First-principles data

3R-InCuO2
functional: PBE0
calculated band gap: 2.47 eV

Al1 N2 Sc1 [#156], +2.4% biaxial strain in the (0001) plane
functional: DFT-PBEsol
remark: doubtful
calculated band gap: 2.80 eV

CaAl2Si2-type BaCd2As2
functional: DFT-PBEsol
calculated band gap: 0.29 eV
expt.: band gap 0.73 eV (powder, photoluminescence)

Ga1 In2 P3 [#119]
functional: PBE0@PBE
calculated band gap: 2.29 eV

Hf1 Pb1 Pd1 [#216]
functional: GW (G0W0@PBE)
calculated band gap: 0.59 eV

Mg1 Se2 Zn1 [#156]
functional: DFT (LDA)
calculated band gap: 1.58 eV

Ca4 S3 Te1 [#221]
functional: revPBE
calculated band gap: 2.07 eV

zinc-blende ZnS, +2.4% biaxial strain in the (001) plane, other dimensions held
functional: r2SCAN+D3(BJ)
calculated band gap: 2.51 eV
expt.: unstrained ZnS (sphalerite, F-43m): band gap 3.54 eV (298 K)